Simulation summary

Compound, Space group, Theory, Result, experiment
NaCl-type CsH, -, r2SCAN+rVV10, average volume per atom 31.1 Å3/atom, volume 32.40 Å³/atom (diffraction)
Sr3PbS4, Pm-3m, HSE06, average volume per atom 27.1 Å3/atom, -
PdIn2Te3, P-3m1, r2SCAN, crystallographic density Dx 7.41 g/cm³; crystal binding energy relative to isolated atoms 2.97 eV atom⁻¹; density of states at the Fermi level 0.562 per eV per atom, -
Zn2NCl, I-42d, HSE06, theoretical band gap 3.17 eV, Zn2NCl (Pna21): band gap 3.21 eV
Nb2ZnN, P6_3/mmc, PBEsol, crystallographic density Dx 7.91 g/cm³; density of states at the Fermi level 0.53 per eV per atom, -
MgCuGe, Pnma, "r2SCAN+rVV10, for the best-conducting or the mean polarisation", lowest plasmon energy (best-conducting or mean polarization) 15.84 eV, -
Na2ZnGeS4, Pc, r2SCAN, magnetic moment per atom 0.00 Bohr magnetons per atom, -
PtB2S4, I4/m, r2SCAN, ΔEf -0.48 eV atom⁻¹, -
K2Cd(SeO4)2·2H2O, P-1, HSE06, theoretical band gap 5.27 eV, -
Nb2SbO7F, Cmmm, r2SCAN+rVV10, ΔEf -2.57 eV atom⁻¹, -
LiSbTe2, Fd-3m, r2SCAN, optical permittivity ε_opt 16.69; lowest optical phonon frequency ω_opt(Γ) 26 1/cm; top of the phonon spectrum at Γ with the LO–TO correction applied 231 1/cm; average frequency of the IR-active modes 27 1/cm, -
AgScCl4, P2/c, r2SCAN+D4, average volume per atom 24.0 Å3/atom, -
H2O, Cmc21, r2SCAN+rVV10, magnetic moment per atom 0.00 Bohr magnetons per atom, -
LiFeO2, Fd-3m, r2SCAN+U, CBM effective mass 1.25 mₑ, -
SrGd2B2N4, Immm, r2SCAN, crystallographic density Dx 6.77 g/cm³; E_hull (compound itself excluded from the hull) 46 meV atom⁻¹; crystal binding energy relative to isolated atoms 6.02 eV atom⁻¹; density of states at the Fermi level 0.20 per eV per atom, -
WP4, C2/c, rev-vdW-DF2, average volume per atom 16.4 Å3/atom, -